Simulation summary

crystal  space group  system  functional  remark  result  experiment
tungsten diselenide  -  sheet  revPBE  -  wavenumber of the lowest-lying optical phonon at the Brillouin zone centre (negative if imaginary) 167.2 1/cm  -
Sr2TiSnO6  I4/m  -1.5% (100) biaxial strain  PBEsol  -  unit cell dimension c 7.909 Å; mass density 5.916 g/cm³; avg. NN distance rNN 2.074 Å; minimum distance from Sn to its nearest neighbors 2.027 Å; longest Sn bond length in the first coordination shell 2.050 Å; lattice strain Δd/d0 of the (100) planes 1.141 %  -
alpha-nickel(II) sulfide  -  -1% (0001) biaxial strain  PBEsol  -  lattice constant a 3.372 Å; unit cell dimension c 5.127 Å; mass density 5.972 g/cm³; avg. NN distance rNN 2.331 Å; minimum distance from S to its nearest neighbors 2.331 Å; longest S bond length in the first coordination shell 2.331 Å  unstrained NiS (NiAs type, P63/mmc): density = 5.5 g/cm³; unstrained NiS (hexagonal, P63/mmc): a = 9.616 Å
Ti2TaVSi4  Pmmm  -  rSCAN  -  mean density of states in a window of roughly ±0.2 eV centred on EF 0.522 states/eV per atom  -
VWN2  Pmm2  uniaxial strain ε = -1.6% along [001]  PET-OMat-S (machine-learned potential)  -  volume per atom 9.5 Å3/atom  -
Si2GeN4  P21/m  -  PBE  -  hole effective mass mh* harmonically averaged over directions 1.103 m_0  -
TiSiO4  C2  -  PBE  -  mean distance between the titanium site and the 4 closest atoms 1.815 Å  -
GdFe4Ga8  I4/mmm  -  PBE+U  -  largest atomic spin magnetic moment 6.960 Bohr magnetons  -
cobalt triphosphide  Im-3  (111) biaxial strain, ε∥ = +1.5%, ε⊥ = 0  PBE  doubtful  mean density of states in a window of roughly ±0.4 eV centred on EF 0.053 states/eV per atom  -
In4PAs2Sb  P3m1  -  MACE-MPA-0+D3(BJ) (machine-learned potential)  without LO-TO splitting  highest-frequency Γ mode without LO–TO splitting 316 1/cm  -
Y2ScInN4  R3m  -  vdW-DF-C09  -  CBM effective mass 0.36 m_0  -
Pd3Fe  C2/m  -  MACE-MPA-0 (machine-learned potential)  -  bulk modulus B0 164 GPa  Pd3Fe (atomically ordered cubic (Cu3Au type), Pm-3m): bulk modulus = 183 GPa (high-pressure powder neutron diffraction)
SnC3O8  C2/m  -  LDA  without LO-TO splitting  highest-frequency Γ mode without LO–TO splitting 1096 1/cm  -
Ag2CdGeSe4  I-42m  -  SevenNet-l3i5+D3(BJ) (machine-learned potential)  -  bulk modulus B0 52 GPa  -
SnGe  C2/m  (010) biaxial strain, ε∥ = +4.5%, ε⊥ = 0  GFN1-xTB (tight binding)  without LO-TO splitting  highest-frequency Γ mode without LO–TO splitting 194 1/cm  -
TiGeO4  F-43m  at a pressure of 6 GPa  PBEsol  -  volume per atom 21.8 Å3/atom  -
Ba2VCrO5  Cc  -  PBE+U  -  lattice constant a 17.46 Å; unit-cell parameter b 5.826 Å; unit cell dimension c 5.777 Å; cell angle beta (conventional cell) 109.2 degrees  -
Si2GeSn  P-4m2  -1% (110) biaxial strain  PET-MAD-S 1.6 (machine-learned potential)  -  wavenumber of the lowest-lying optical phonon at the Brillouin zone centre (negative if imaginary) 85.95 1/cm  -
Pb2SiGe3  P3m1  -  LDA  -  volume per atom 27.0 Å3/atom  -
Mg2N2O7  C2/m  -  PBEsol  doubtful  hole effective mass mh* harmonically averaged over directions 3.111 m_0  -
RhNiAl2  P4/mmm  at 4.5 GPa  PBE  -  relative volume change -2.400 %  -
titanium tribromide  -  sheet, uniaxial Δa/a0 = +1.5%, with a the shortest lattice vector  PBEsol  -  workfunction 4.88 eV  -
purple plague (AuAl2)  -  uniaxial strain ε = -1.5% along [001]  EAM (force field)  without LO-TO splitting  highest-frequency Γ mode without LO–TO splitting 198 1/cm  -
AuYTe2  R3m  -  PBE  -  average vF 1.981 10⁵ m/s  -